Calculated properties

## RuCo2Cu intermetallic [P4/mmm], neutral Ru-on-Cu antisite defect, calculated in a cell of 32 atoms
BEEF-vdW results
electronic DOS in a window of about ±0.4 eV centered on the Fermi energy: 1.181 states/eV per atom
near-EF spin polarization: -30.26 %
total magnetization of the cell: 34.29 Bohr magnetons
maximum atom-resolved spin moment: 1.641 Bohr magnetons

## YAgAl [P-62m], (10-10) surface, 6.2 Å film
WC results
calculated energy band gap: 0.00 eV

## gallium aluminum antimonide (GaAl3Sb4) [Pmm2], neutral vacant Al site (site 1 of 2), calculated in a cell of 32 atoms
TASK results
remark: doubtful: the moment doesn't fit the electron count, so bands are partly filled on this k-mesh
calculated widest DOS gap near the Fermi level EF: 0.998 eV
calculated electronic gap between occupied and empty levels: 0.000 eV

## Ta3W2Mo intermetallic [P3m1], substitutional Nb impurity at the Mo site, 1 out of 6
r2SCAN results
lattice parameter along the a axis: 4.590 Å
length of lattice vector c: 5.530 Å
mean distance between the dopant and its 8 nearest neighbours: 2.819 Å
atomic volume change ΔΩ/Ω0: 0.432 %

## tin titanium niobium sulfide (SnTiNb2S8) [Cm], nanosheet, number of layers: 1
r2SCAN results
remark: doubtful: it includes the strain energy of another functional's geometry
ΔHf: -1.06 eV per atom

## Sb2 Se2 Te1 [R-3m], substitutional Ta impurity at the Sb site, 1 out of 14
SevenNet-0 (machine-learned potential) results
remark: doubtful: it includes the strain energy of another functional's geometry
substitution energy E_sub: -1.12 eV

## tantalum molybdenum silicide (Ta5MoSi8) [Amm2]
MACE-MPA-0 (machine-learned potential) results
atomic volume: 14.9 Å^3/atom

## lanthanum vanadium oxide (LaVO4) [P2_1/c], substitutional P impurity at the O site (site 2 of 4), 1 out of 16
PBEsol results
total magnetization of the cell: 1 Bohr magnetons
maximum atom-resolved spin moment: 0.303 Bohr magnetons

## strontium copper bismuth antimonide (Sr4Cu4BiSb3) [Imm2]
PET-OMat-S (machine-learned potential) results
speed of sound (shear waves, polycrystal): 2.232 km s⁻¹
Debye temperature ΘD from the average sound velocity: 245.6 K

## yttrium scandium aluminum nitride (YSc3Al4N8) [Cm]
PBEsol results
ΔHf: -1.52 eV per atom

## zirconium zinc nitride (Zr3Zn3N) [Fd-3m], substitutional Sn impurity at the Zn site (6-fold site), 1 out of 12
r2SCAN results
electronic DOS in a window of about ±0.4 eV centered on the Fermi energy: 0.581 states/eV per atom

## Rb2OsCl4Br2 [I4/mmm], (101) surface, 11.6 Å film
LDA results
E_vac − EF: 5.33 eV

## HfZrCu6 intermetallic [Pmm2], neutral vacant Cu site (site 4 of 4), 32-atom supercell, elemental reference states
r2SCAN results
defect formation enthalpy ΔHf: 0.91 eV

## 6H-BaFeO3 [P6_3/mmc]
vdW-DF results
electronic DOS in a window of about ±0.4 eV centered on the Fermi energy: 0.238 states/eV per atom
near-EF spin polarization: -78.94 %
maximum atom-resolved spin moment: 3.548 Bohr magnetons

## NiAuSn6 intermetallic [R-3]
HSE06 results
electronic DOS in a window of about ±0.2 eV centered on the Fermi energy: 0.339 states/eV per atom

## Hg3 S1 Se1 Te1 [Imm2], substitutional As impurity at the S site, 1 out of 5
r2SCAN results
calculated electronic gap between occupied and empty levels: 0.000 eV

## PdAu2Al6 intermetallic [Immm], (0 0 1) slab, 19.0-Å-thick slab
PET-MAD-S 1.6 (machine-learned potential) results
γ_surf: 1.21 J/m^2

## Cl2 Cs2 I2 Sn1 [I4/mmm]
HSE12s results
calculated energy band gap: 2.09 eV
lab value: optical gap = 2.62 eV

## wurtz-kesterite Ag2ZnSiS4, substitutional Se impurity at the S site (site 2 of 4), 1 out of 16
PBEsol results
substitution energy E_sub: 0.37 eV

## barium magnesium silicide (Ba2Mg3Si4) [P-1], substitutional As impurity at the Si site (site 2 of 4), 1 out of 16
HSE06 results
electronic DOS in a window of about ±0.4 eV centered on the Fermi energy: 0.191 states/eV per atom

## anticotunnite Li2O, substitutional Re impurity at the Li site (3-fold site), doped with 12.5% rhenium
r2SCAN results
remark: doubtful: the moment doesn't fit the electron count, so bands are partly filled on this k-mesh
total magnetization of the cell: 0.778 Bohr magnetons
maximum atom-resolved spin moment: 0.469 Bohr magnetons

## As1 Sc3 Se2 [C2/m], (0 1 0) slab, 11.5-Å-thick slab
PBEsol results
E_vac − EF: 3.61 eV

## RuCuZn2 intermetallic, (110) slab, ca. 8 Å thick, outermost copper exchanged for silver
HSE06 results
calculated energy band gap: 0.00 eV

## silver indium selenide (AgInSe2) [R3m], (11-20) slab, 8.6-Å-thick slab
vdW-DF-C09 results
remark: doubtful: it includes the strain energy of another functional's geometry
γ_surf: 0.36 J/m^2

## Ge1 Ni2 Pt2 Si1 [P4mm], neutral Ge-on-Ni antisite defect, 24-atom supercell, elemental reference states
HSE06 results
remark: doubtful: it includes the strain energy of another functional's geometry
defect formation enthalpy ΔHf: 3.88 eV

## Sr2La6LiMg3 [I4mm]
PBEsol results
ΔHf: 0.05 eV per atom

## CoPt3Ni3 [Imm2], (010) surface, 3.6 Å film
PBEsol results
E_vac − EF: 5.15 eV

## chalcopyrite AgInTe2, substitutional Ti impurity at the Ag site, 1 out of 8
PBEsol results
remark: doubtful: the moment doesn't fit the electron count, so bands are partly filled on this k-mesh
total magnetization of the cell: 1.841 Bohr magnetons
maximum atom-resolved spin moment: 1.214 Bohr magnetons

## CaCoNi2Ga4 intermetallic [R-3m], (11-20) slab, 10.0-Å-thick slab
r2SCAN results
electronic DOS in a window of about ±0.2 eV centered on the Fermi energy: 0.732 states/eV per atom

## C15 TaCo2 [Fd-3m]
LDA results
electronic DOS in a window of about ±0.4 eV centered on the Fermi energy: 1.518 states/eV per atom
maximum atom-resolved spin moment: 0.000 Bohr magnetons

## rock-salt MgSe [Fm-3m], P substituting for Mg, 1 in 16
RS-DDH results
calculated electronic gap between occupied and empty levels: 1.361 eV
total magnetization of the cell: 1 Bohr magnetons
maximum atom-resolved spin moment: 0.346 Bohr magnetons

## calcium niobium oxide (CaNb2O6) [C2/m]
r2SCAN results
theoretical density: 4.301 g/cm³
avg. NN distance rNN: 1.915 Å
lattice parameter along the a axis: 9.997 Å
lattice parameter b: 3.816 Å
length of lattice vector c: 7.240 Å
lattice angle β of the conventional cell: 115.9 deg
lab value: CaNb2O6 (fersmite, Pbcn): density = 4.79 g/cm³ (natural mineral, about 6 wt% rare-earth oxides and 2 wt% TiO2)